crystal & symmetry & method & result & experiment \\
\hline
SmCr$_{2}$Si$_{2}$ & #139 & DFT-r2SCAN & shear modulus G 71 GPa; elastic modulus 173 GPa & - \\
GeMo2N4 & Cm & DFT-r2SCAN & mean atomic volume 11.2 Å^3/atom & - \\
Pb$_{2}$TiO$_{3}$ & #63 & r2SCAN+U+rVV10 & mean atomic volume 16.4 Å^3/atom & - \\
stibiocolumbite (NbSbO$_{4}$) & - & G0W0 with the Bethe-Salpeter equation (from r2SCAN) & G0W0-BSE energy of the first direct exciton 3.96 eV; calculated exciton binding energy included in the optical gap 0.41 eV & - \\
MgTi3O6 & R-3 & r2SCAN+U & calculated minimum direct band gap 1.09 eV & - \\
orthorhombic iridium monosilicide & - & DFT-r2SCAN & heat of formation -0.73 eV/atom & formation enthalpy = -127.6 kJ/mol (powder, high-temperature mixing calorimetry) \\
Cr$_{2}$Al(0001) slab & #164 & r2SCAN+rVV10 & surface energy per unit area 2.60 J m-2 & - \\
ThCo$_{4}$Si & #187 & DFT-r2SCAN & heat of formation -0.22 eV/atom & - \\
Mg$_{6}$Ti$_{8}$N$_{7}$ & #164 & DFT-PBEsol & mean atomic volume 13.0 Å^3/atom & - \\
AgNi2N4F5 & I4/mmm & r2SCAN+rVV10 & calculated E$_{g}$ (freestanding monolayer) 2.92 eV & - \\
YCu$_{3}$Ge$_{2}$ & #164 & DFT-r2SCAN & ρ$_{calc}$ 7.38 g/cm³; formation energy with respect to competing phases 83 meV atom⁻¹; cohesive energy per atom 4.30 eV/atom; DOS at E$_{F}$ 0.41 per eV per atom & - \\
TaMoFe$_{4}$Al$_{2}$ & #123 & DFT-r2SCAN & calculated E$_{gap}$ 0.00 eV & - \\